1. rock-salt LaP, biaxial ε∥ = -1.2%, (001) plane: PET-OMat-S (machine-learned potential) V/N 27.2 A^3/atom; vs experiment: unstrained LaP (Fm-3m): volume = 27.18 Å³/atom (diffraction)
2. NaNbSeS (P-6m2), -0.75% uniaxial strain along [0001]: DFT-LDA V/N 18.0 A^3/atom
3. ST12 Ge: DFT (r2SCAN) V/N 20.9 A^3/atom; vs experiment: volume = 20.45 Å³/atom (diffraction)
4. TaMnGe4 (C2/m), +1.2% uniaxial strain along [010]: DFT (PBEsol) V/N 14.8 A^3/atom
5. TlGaTi2S6 (Pmm2): DFT-LDA V/N 21.7 A^3/atom
6. NiPtFeCr (Pmm2, no. 25), biaxial ε∥ = +1.5%, (100) plane: DFT (r2SCAN) V/N 13.2 A^3/atom
7. B1 HfN: optB86b-vdW V/N 11.5 A^3/atom; vs experiment: volume = 11.53 Å³/atom (diffraction)
8. hcp Pb (P63/mmc): PET-MAD-S 1.6 (machine-learned potential) V/N 31.3 A^3/atom; vs experiment: volume = 29.31 Å³/atom (diffraction)
9. AlNb2AsS4 (P-3m1): PET-OMat-S (machine-learned potential) V/N 19.1 A^3/atom
10. ordered AuGa0.5Al1.5 (Pmmm, no. 47), under an applied pressure of 3 GPa: DFT (PBEsol) (remark: doubtful: it relaxed to a cell whose proportions differ from the given one's by over 8%) V/N 18.3 A^3/atom
11. TlCu4Se3 (P4/mmm): DFT (r2SCAN) V/N 19.4 A^3/atom
12. SnWO5 (Pmn21): MACE-MPA-0 (machine-learned potential) V/N 14.5 A^3/atom